Simulation summary

DFT-r2SCAN predicts that Ag1 Bi2 in P6/mmm has a volume of 28.3 Å³/atom.

DFT-PBE gives Hf1 O8 Sn1 Zn4 in P2/m a volume of 12.1 Å³/atom.

DFT-PBE gives scandium aluminate in C2/c (pressurized to 8 GPa) a volume of 9.3 Å³/atom. Experiment gives ScAlO3 (Pnma) at ambient pressure a volume of 9.30 Å³/atom (293 K, diffraction).

DFT-PBEsol gives orthorhombic Cu2GeSe3 in Imm2 (+0.5% biaxial strain in the (001) plane) a volume of 21.2 Å³/atom. In experiments on unstrained Cu2GeSe3 (Cc), the volume is 21.48 Å³/atom (293 K, diffraction).

DFT-r2SCAN predicts that Cr1 Cu2 O4 in C2/c has a volume of 10.2 Å³/atom.

DFT-PBE gives HfS2 in Fm-3m a volume of 20.2 Å³/atom.

PET-OMAD-S (machine-learned potential) predicts that Pb2ZrTiO6 in I4mm (+2% biaxial strain in the (100) plane) has a volume of 13.7 Å³/atom.

DFT-PBE predicts that potassium sodium niobate in R3 has a volume of 14.5 Å³/atom.

DFT-r2SCAN predicts that ordered Ta0.5Nb0.5O2 in Pmmm (uniaxial strain ∥ [010]: -2.4%) has a volume of 11.7 Å³/atom.

DFT-PBEsol gives In5Ga3Te8 in C2 a volume of 29.3 Å³/atom.

DFT-PBE gives Mg3ZnO4 in R3m a volume of 9.8 Å³/atom.

DFT-PBEsol gives La2 Sc2 Si3 in P-6m2 a volume of 28.1 Å³/atom.

DFT-PBE gives Al2 Co1 Ni1 in Cmcm (+1% (001) biaxial strain) a volume of 12.1 Å³/atom.

SevenNet-l3i5 (machine-learned potential) gives ZrCo6Ge3Si3 in P-6m2 (+2% biaxial strain in the (0001) plane) a volume of 13.0 Å³/atom.

PET-OMat-S (machine-learned potential) predicts that Al2 Co1 Ni2 Ti1 in Amm2 (pressurized to 12 GPa) has a volume of 11.8 Å³/atom.

DFT-PBEsol predicts that B2 NiAl in Pm-3m (-2% uniaxial strain along [111]) has a volume of 11.6 Å³/atom. Experimentally, unstrained NiAl (Pm-3m) has a volume of 11.96 Å³/atom (diffraction).